compound & space group & case & method & remark & result & experiment \\
\hline
CdP2 & I4122 & - & DFT-r2SCAN & - & electronic permittivity 9.92; ionic permittivity 3.54; refractive index 3.15; birefringence 0.318; reflectance below the gap 0.268; electronic polarisability 12.0 Å³ per formula unit & CdP2 (P43212): refractive index 3.281 (single crystal, at 632.8 nm, along c, 293 K); CdP2 (tetragonal): electronic permittivity 7.7 (single crystal, along c, 300 K, infrared reflectivity oscillator fit) \\
BaLaMnTe$_4$ & P2$_1$/m & - & r2SCAN+rVV10 & has imaginary modes & most imaginary phonon frequency -8 cm-1 & - \\
Cu$_2$CdSnTe$_2$Se$_2$ & Fmm2 & - & r2SCAN+rVV10 & - & formation energy -0.32 eV per atom & - \\
Mn$_2$FeSbO$_6$ & P2$_1$/c & calculated at 300 K & r2SCAN+U & - & frequency below which heat is carried in 100 nm grains (50%) 85 cm-1; frequency below which heat is carried in 100 nm grains (90%) 279 cm-1 & - \\
BaFTe$_{2}$Y & P4/mmm & at T = 300 K & r2SCAN+rVV10 & - & lattice thermal conductivity 3.1 W/(m K); isotopically pure lattice thermal conductivity 3.1 W/(m K); lattice thermal conductivity in 100 nm grains 2.7 W/(m K); lattice thermal diffusivity 2.5 mm²/s; isochoric heat capacity 1.26 MJ/(m³ K); heat capacity weighted anharmonic linewidth percent of frequency 3.7 & - \\
Cu$_2$HgSnS$_4$ & Pmn2$_1$ & negative charge carriers (e⁻) & HSE06 + SOC & - & highest power factor over relaxation time (300 K) 1.3 ×10¹⁰ W/(m K² s); highest power factor over relaxation time (600 K) 3.6 ×10¹⁰ W/(m K² s); highest power factor over relaxation time (900 K) 6.5 ×10¹⁰ W/(m K² s) & - \\
YRh$_3$B$_2$ & P6/mmm & - & DFT-r2SCAN & - & percent change of axes for 1 percent of volume (a) 0.31; percent change of axes for 1 percent of volume (c) 0.37 & - \\
La3Gd5O12 & I212121 & - & DFT-r2SCAN & without LO-TO splitting & highest zone-center phonon 551 cm⁻¹ & - \\